First-principles data

Bi1 Ga2 O6 Sb1 (Cm, No. 8)
functional: DD-RSH-CAM
computed E_g: 4.02 eV

InAlTe3 (Cmc21)
functional: TASK
computed E_g: 1.28 eV

In1 Ni2 Sn3 (P4_2/mcm, No. 132)
functional: PBEsol+DMFT
computed E_g: 0.00 eV

ordered Mg0.75Zn0.25Se0.125S0.625Te0.25 (Fmm2, No. 42)
functional: DFT-HSE06
computed E_g: 2.27 eV

Cs2NbSeCl5 (I4mm), (100) surface, 10.9 Å film
functional: GAM
computed E_g: 1.64 eV

PbSeO4 (P21/c)
functional: mBEEF
computed E_g: 4.09 eV
experiment: band gap 4.3 eV (powder, diffuse reflectance)

B1 P1 Si2(110) surface (I-42d, No. 122), 8.8 Å thick layer
functional: DFT (LDA)
computed E_g: 0.00 eV

K1 O3 Ta1(11-20) surface (R-3, No. 148), 8.1 Å thick layer
functional: r²SCAN+rVV10
computed E_g: 4.71 eV
experiment: bulk K1 O3 Ta1 (perovskite): band gap 3.5 eV (indirect)